DFT results

Task: estimate the vdW-DF-cx result for PtNi₂CuTi₄ (space group P4mm) (remark: doubtful: it includes the strain energy of another functional's geometry).
Answer: E_form -0.41 eV/atom

Q: What does RPA@r²SCAN give for SnHgS₂ (space group P3m1)?
A: The E_form is -0.41 eV/atom.

Task: estimate the DFT-PBEsol result for AuCuSb2O2Se2 (space group P-4m2).
Answer: E_form -0.58 eV/atom

Q: What does DFT-PBEsol give for Y₂Sc₂Ge₂N (space group I4/mmm)?
A: The E_form is -1.29 eV/atom.

Task: estimate the SevenNet-l3i5 (machine-learned potential) result for VSiP (space group P4/nmm).
Answer: E_form -0.50 eV/atom

Q: What does DFT-PBEsol give for TiWGe (space group P4/nmm)?
A: The E_form is -0.34 eV/atom.

Q: What does SevenNet-l3i5 (machine-learned potential) give for M-type YTaO₄?
A: The E_form is -3.25 eV/atom.
As measured, it has a formation enthalpy of -2067 kJ/mol (powder, 298 K, oxide melt solution calorimetry).

Task: estimate the DFT-PBEsol result for Co₅Ge₂Si₃ (space group P2/m).
Answer: E_form -0.36 eV/atom